Simulation summary

1. Mn₃CN in C2/m, no. 12: r2SCAN largest site-resolved magnetic moment 3.18 μB, saturation magnetisation μ_0M_s 0.00 T, absolute DOS spin polarization at EF 0.0 %, energy change from FM to the most stable non-FM ordering -171 meV per magnetic atom
2. LaFeIrO₆ in P2₁/m, no. 11: r2SCAN+U largest site-resolved magnetic moment 3.71 μB, saturation magnetisation μ_0M_s 0.00 T, energy change from FM to the most stable non-FM ordering -10 meV per magnetic atom
3. K2CuMnF6 in Cmc21: r2SCAN+U largest site-resolved magnetic moment 4.09 μB, saturation magnetisation μ_0M_s 0.34 T, energy change from FM to the most stable non-FM ordering -93.6 meV per magnetic atom
4. BiMn₃Sb₅O₁₈ in P3, no. 143: r2SCAN+U (remark: the magnetic order is undecided) largest site-resolved magnetic moment 4.22 μB, saturation magnetisation μ_0M_s 0.00 T, energy change from FM to the most stable non-FM ordering -7 meV per magnetic atom
5. monoclinic NaNiO₂: r2SCAN+rVV10 (remark: the magnetic order is undecided) largest site-resolved magnetic moment 0.83 μB, saturation magnetisation μ_0M_s 0.30 T, energy change from FM to the most stable non-FM ordering 0.0 meV per magnetic atom [measured: ordered moment 1 μB (monoclinic Jahn-Teller distorted layered structure, powder, for Ni, neutron diffraction)]
6. CuV₃O₇ in C2, no. 5: PBE largest site-resolved magnetic moment 1.15 μB, saturation magnetisation μ_0M_s 0.18 T, absolute DOS spin polarization at EF 100 %, energy change from FM to the most stable non-FM ordering 36 meV per magnetic atom
7. Rb₄ScCr₂F₁₂ in I4₁md, no. 109: HSE06 largest site-resolved magnetic moment 3.14 μB, saturation magnetisation μ_0M_s 0.00 T, energy change from FM to the most stable non-FM ordering -5 meV per magnetic atom
8. MnI₂ in Ibam, no. 72: HSE06+D3 largest site-resolved magnetic moment 4.46 μB, saturation magnetisation μ_0M_s 0.00 T, energy change from FM to the most stable non-FM ordering -90 meV per magnetic atom [measured: MnI2 (CdI2 type, P-3m1): ordered moment 4.6 μB (for Mn, helimagnetic phase)]
9. Sr2ZnIrO6 in I4/m: r2SCAN largest site-resolved magnetic moment 1.14 μB, saturation magnetisation μ_0M_s 0.00 T, energy change from FM to the most stable non-FM ordering -51 meV per magnetic atom
10. FeSbO₄ in P2/c, no. 13: r2SCAN largest site-resolved magnetic moment 3.88 μB, saturation magnetisation μ_0M_s 0.00 T, energy change from FM to the most stable non-FM ordering -36 meV per magnetic atom
11. AlRuO₄ in C2/m, no. 12: r2SCAN largest site-resolved magnetic moment 1.18 μB, saturation magnetisation μ_0M_s 0.00 T, energy change from FM to the most stable non-FM ordering -39 meV per magnetic atom
12. Na₃WBr₆ in R3̄, no. 148: r2SCAN+rVV10 largest site-resolved magnetic moment 1.96 μB, saturation magnetisation μ_0M_s 0.00 T, energy change from FM to the most stable non-FM ordering -3 meV per magnetic atom
13. C15 ZrFe₂: PBE largest site-resolved magnetic moment 1.89 μB, saturation magnetisation μ_0M_s 0.82 T, absolute DOS spin polarization at EF 10 %, energy change from FM to the most stable non-FM ordering 75 meV per magnetic atom [measured: ordered moment 2.11 μB (for Fe, leaving out a diffuse negative magnetisation, at 4.2 K, by polarised neutron diffraction, on a single crystal), saturation moment per atom 1.07 μB (C15, 4.2 K)]
14. CrF₂ in P4₂/mnm, no. 136: r2SCAN largest site-resolved magnetic moment 3.14 μB, saturation magnetisation μ_0M_s 1.12 T, energy change from FM to the most stable non-FM ordering 2 meV per magnetic atom [measured: CrF2 (P21/c): ordered moment 3.96 μB (for Cr, 4.2 K)]
15. ScCrO2 in R-3m: r2SCAN+U largest site-resolved magnetic moment 3.07 μB, saturation magnetisation μ_0M_s 0.00 T, energy change from FM to the most stable non-FM ordering -278 meV per magnetic atom
16. Ag₃F₈ in P2₁/c, no. 14: r2SCAN largest site-resolved magnetic moment 0.52 μB, saturation magnetisation μ_0M_s 0.00 T, energy change from FM to the most stable non-FM ordering -2 meV per magnetic atom
17. VOF in Pna2₁, no. 33: r2SCAN largest site-resolved magnetic moment 1.52 μB, saturation magnetisation μ_0M_s 0.73 T, energy change from FM to the most stable non-FM ordering 28 meV per magnetic atom
18. alpha-CoI2 in P-3m1: r2SCAN+rVV10 largest site-resolved magnetic moment 2.51 μB, saturation magnetisation μ_0M_s 0.00 T, energy change from FM to the most stable non-FM ordering -9 meV per magnetic atom
19. Cs2MoF6 in P-3m1: r2SCAN+U (remark: the magnetic order is undecided) largest site-resolved magnetic moment 1.12 μB, saturation magnetisation μ_0M_s 0.14 T, energy change from FM to the most stable non-FM ordering 0.0 meV per magnetic atom
20. SrCrSi₂O₆ in C2/c, no. 15: r2SCAN largest site-resolved magnetic moment 3.13 μB, saturation magnetisation μ_0M_s 0.00 T, energy change from FM to the most stable non-FM ordering -17 meV per magnetic atom
21. Cs₂CuBeF₆ in Pc, no. 7: r2SCAN (remark: the magnetic order is undecided) largest site-resolved magnetic moment 0.75 μB, saturation magnetisation μ_0M_s 0.06 T, energy change from FM to the most stable non-FM ordering 0.0 meV per magnetic atom
22. KNaGdTaO₅ in P4/nmm, no. 129: r2SCAN largest site-resolved magnetic moment 6.90 μB, saturation magnetisation μ_0M_s 0.62 T, energy change from FM to the most stable non-FM ordering 0.0 meV per magnetic atom
23. K2MnI6 in P21/c: r2SCAN largest site-resolved magnetic moment 3.63 μB, saturation magnetisation μ_0M_s 0.10 T, energy change from FM to the most stable non-FM ordering 4 meV per magnetic atom
24. GdScSb in P4/nmm, no. 129: r2SCAN largest site-resolved magnetic moment 7.35 μB, saturation magnetisation μ_0M_s 0.07 T, absolute DOS spin polarization at EF 42 %, energy change from FM to the most stable non-FM ordering -40 meV per magnetic atom